r2SCAN gives Ba4Mg3Ag2 (space group C2/m) a volume of 37.9 Å³ per atom.
r2SCAN+U predicts that RaNiCm2O5 (space group Immm, #71) has a volume of 14.9 Å³ per atom.
r2SCAN gives Y3Ga5Al6 (space group Pmmn, #59) a volume of 18.9 Å³ per atom.
r2SCAN+rVV10 gives C6H22Cl7N4Rh (space group C2/c) a volume of 10.5 Å³ per atom. Experiment gives C6H22Cl7N4Rh (C2/c) a volume of 10.76 Å³/atom (123 K, diffraction).
r2SCAN predicts that Cu6GaO8Cl (space group Fm-3m, #225) has a volume of 11.3 Å³ per atom.
r2SCAN+U gives CuSbAsO6 (space group C2/c) a volume of 10.8 Å³ per atom.
r2SCAN+rVV10 gives PdZrTe2 (space group P2_1/c, #14) a volume of 27.0 Å³ per atom.
r2SCAN predicts that Y5Rh2In (space group I4/mcm, #140) has a volume of 25.6 Å³ per atom.
r2SCAN gives Al4GeS4 (space group Pa-3) a volume of 21.3 Å³ per atom.
r2SCAN gives Rh5PdAl4 (space group P4/mmm) a volume of 13.5 Å³ per atom.
r2SCAN+rVV10 gives C14H18O4 (space group P2_1, #4) a volume of 8.6 Å³ per atom.
r2SCAN+U predicts that RbCeMgCl6 (space group P-31c) has a volume of 32.9 Å³ per atom.